DFT results

With PET-OMat-S (machine-learned potential), we obtain for TaV$_{3}$Co$_{4}$Si$_{4}$ (space group Pm) an atomic volume of 12 A^3/atom.

With r2SCAN meta-GGA, we obtain for Ga$_{7}$AlN$_{8}$ (space group Cm) (2 GPa) an atomic volume of 11 A^3/atom.

With PBEsol+DMFT, we obtain for LaCu$_{3}$O$_{4}$ (space group Pm$\bar{3}$n) (4 GPa) a largest paramagnetic-state d-shell local moment at long times of 0.139 μB, a max. instantaneous d moment of 0.634 μB and a quasiparticle mass enhancement 1/Z of 1.308.

With HSE06 hybrid DFT, we obtain for Cd$_{8}$S$_{6}$TeSe (space group Pm) a calculated E$_{g}$ of 1.9 eV.

Calculations on HoKSe2 (space group R-3m) with r2SCAN+SOC yield a net spin moment of 1.0 μB/atom.

Calculations on Sc$_{2}$S$_{2}$Te (space group Immm) ((001) biaxial strain, ε = -1.5%) with GLLB-SC yield an electron band mass of 0.69 mₑ.

With HSE12s, we obtain for gamma′-Ni3Al (space group Pm-3m) a calculated E$_{g}$ of 0.0 eV. Experiment gives it a band gap of 0 eV (Cu3Au type, a metal, no gap).

Calculations on Ti$_{4}$Mn$_{3}$Fe (space group P4/mmm) (under biaxial strain of +3% in the (100) plane, other dimensions fixed) with r2SCAN meta-GGA (remark: doubtful) yield a ΔE vs. the undeformed cell of 30.88 meV/atom.

With PET-OMAD-S (machine-learned potential), we obtain for BaAgIn$_{6}$ (space group P4/mmm) a bulk modulus B$_{0}$ of 44 GPa.

With r2SCAN meta-GGA, we obtain for TiAuGa (space group P$\bar{6}$m2) an average DOS within approximately ±0.4 eV of the Fermi level of 0.645 states/eV per atom.

Calculations on Mg$_{2}$RuIn (space group P6$_{3}$/mmc) with LAK yield an average DOS within approximately ±0.2 eV of the Fermi level of 0.490 states/eV per atom.

Calculations on Au$_{4}$AlGa (space group Pmc2$_{1}$) with r2SCAN meta-GGA yield a formation enthalpy of -0.2 eV/atom.

Calculations on PtNi7 (space group P-6m2) (+1% uniaxial strain along [11-20]) with PBEsol+DMFT yield a largest paramagnetic-state d-shell local moment at long times of 0.436 μB, a max. instantaneous d moment of 1.050 μB and a quasiparticle mass enhancement 1/Z of 2.247.

Calculations on InGa$_{3}$Al$_{4}$P$_{8}$ (space group R3m) with DFT (PBEsol) yield an electron band mass of 0.35 mₑ.

Calculations on C$_{12}$H$_{16}$CdN$_{2}$O$_{8}$ (space group C2/m) (6 GPa) with HSE06+D3(BJ) yield a calculated min. direct gap of 4.456 eV and a hole effective mass (harmonic mean over directions) of 2.275 mₑ.

With PET-OMat-S (machine-learned potential), we obtain for Cu$_{3}$Co$_{2}$PtNi$_{2}$ (space group Fmmm) a formation enthalpy of 0.1 eV/atom.

With CAM-B3LYP, we obtain for MgCu2SiS4 (space group Pmn21) (-0.75% biaxial strain in the (100) plane) a calculated min. direct gap of 6.096 eV. In experiments on unstrained MgCu2SiS4 (Pmn21), the band gap is 3.2 eV (powder, UV/Vis/NIR diffuse reflectance).

Calculations on Mo$_{2}$IrO$_{6}$ (space group P$\bar{3}$m1) (7.5 GPa) with r2SCAN meta-GGA (remark: not the ground state) yield a calculated E$_{g}$ of 0.0 eV.

With vdW-DF-C09, we obtain for AgZn$_{2}$ScSe$_{4}$ (space group Pm) a formation enthalpy of -0.7 eV/atom.

Calculations on defect chalcopyrite HgGa$_{2}$Se$_{4}$ with HSE06@PBE yield a calculated min. direct gap of 1.769 eV. Experiment gives it a smallest direct gap of 1.95 eV (thiogallate, 300 K, optical).

With r2SCAN+rVV10, we obtain for MoSn$_{3}$S$_{7}$Te (space group P3m1) an atomic volume of 23 A^3/atom.

Calculations on Pb$_{2}$CSn (space group Ama2) ((001) biaxial strain, ε = +0.5%) with HSE06 hybrid DFT yield a calculated E$_{g}$ of 0.0 eV.

Calculations on Ge$_{2}$H$_{6}$O$_{2}$S (space group Cmcm) with HSE03 yield a calculated E$_{g}$ of 4.0 eV.

With r2SCAN0, we obtain for cubic perovskite SrSiO$_{3}$ ((001) biaxial strain, ε = -1.5%) an atomic volume of 9 A^3/atom. When unstrained SrSiO3 (C2/c) is measured, the volume is 14.87 Å³/atom (293 K, diffraction).

With r2SCAN meta-GGA, we obtain for SrSbAsO6 (space group P-31m) an electron band mass of 0.53 mₑ.

Calculations on Ti$_{3}$Ir$_{2}$NiIn$_{2}$Si (space group Ama2) with HSE06 hybrid DFT yield an average DOS within approximately ±0.4 eV of the Fermi level of 0.240 states/eV per atom.

With r2SCAN+rVV10, we obtain for alpha-PbO an atomic volume of 20 A^3/atom. In the lab, PbO (P4/nmm) shows a volume of 19.65 Å³/atom (30 K, diffraction).

Calculations on Rb$_{2}$LiAuH$_{6}$ (space group I4/mmm) (+0.5% strain applied along the [100] axis) with r2SCAN meta-GGA yield an atomic volume of 16 A^3/atom.

Calculations on a nanosheet of Bi$_{2}$O$_{2}$ClBr (strained +2% along both in-plane axes) with SevenNet-l3i5+D3(BJ) (machine-learned potential) yield a wavenumber of the lowest-lying optical phonon at the Brillouin zone centre (negative if imaginary) of 49.28 1/cm.

Calculations on BaAu2 (space group P6/mmm) (on the lattice of BaGe2) with r2SCAN meta-GGA yield an average DOS within approximately ±0.2 eV of the Fermi level of 0.452 states/eV per atom, an elastic modulus C$_{11}$ of 122.7 GPa, an elastic modulus C$_{12}$ of 128.6 GPa, an elastic modulus C$_{13}$ of 38.70 GPa, an elastic modulus C$_{33}$ of 59.15 GPa and an elastic modulus C$_{44}$ of 12.81 GPa.

With DSH, we obtain for GeBi2Te4 (space group R-3m) a calculated E$_{g}$ of 0.9 eV. Experiment gives it a band gap of 0.2 eV.

With r2SCAN meta-GGA, we obtain for Y$_{3}$Au$_{2}$Ag$_{3}$ (space group P$\bar{6}$2m) (+2% strain applied along the [11$\bar{2}$0] axis) an average DOS within approximately ±0.2 eV of the Fermi level of 0.546 states/eV per atom, a ΔE vs. the undeformed cell of 2.209 meV/atom and an applied uniaxial stress (σ > 0 for tension) of 1.571 GPa.